orthorhombic GeSe, at 2 GPa by HSE12 -> calculated band gap Eg 1.44 eV [expt.: GeSe (Pnma) at ambient pressure: band gap 1.0 eV (single crystal, optical absorption)]